TmH<sub>2</sub> [Fm-3m, cubic]; r2SCAN; average volume per atom 11 Å^3/atom; vs expt.: volume 10.99 Å³/atom (diffraction)
KTaH<sub>3</sub> [Pm-3m, cubic]; r2SCAN; calculated density 5.86 g/cm³; ΔE vs. competing phases 351 meV per atom
CaIBr [Pnma, orthorhombic]; r2SCAN+rVV10; formation energy -2.1 eV per atom
Ni<sub>2</sub>ScSbO<sub>6</sub> [R3, rhombohedral]; r2SCAN+U; calculated density 5.81 g/cm³; ΔE vs. competing phases -1 meV per atom
NaYPt<sub>2</sub>As<sub>2</sub> [P6<sub>3</sub>/mmc, hexagonal]; PBEsol; logarithmic average phonon frequency ω<sub>log</sub> 8.2 meV; λ<sub>L</sub> (clean limit) 62 nm; intrinsic coherence length ξ<sub>0</sub> 57 nm; Fermi-surface variation of the superconducting energy gap Δ 51 %; product λ⟨ω²⟩ of EPC constant and mean square phonon frequency 127 meV²
MgZnGe [P4/nmm, tetragonal]; r2SCAN+rVV10; net spin moment 0.0 μB/atom
NaBe<sub>4</sub>AlP<sub>4</sub> [I-4m2, tetragonal]; r2SCAN+rVV10; formation energy -0.4 eV per atom
BaRh<sub>2</sub>Al<sub>2</sub> [I4/mmm, tetragonal]; PBEsol; net spin moment 0.0 μB/atom
LiTl<sub>2</sub>ScCl<sub>6</sub> [R-3, rhombohedral]; r2SCAN; formation energy -1.9 eV per atom
YIn<sub>2</sub>AsSe<sub>3</sub> [P3m1, trigonal]; HSE06+D3; calculated E<sub>g</sub>^dir 1.33 eV; calculated density 5.43 g/cm³
Rh<sub>2</sub>BiAs [Pmn2<sub>1</sub>, orthorhombic]; r2SCAN with the coupling to phonons; γ (r2SCAN) 6.44 mJ/(mol K²)
GaSi<sub>2</sub>P [R3m, rhombohedral]; r2SCAN; calculated Kane energy at the minimum direct band gap 0.17 eV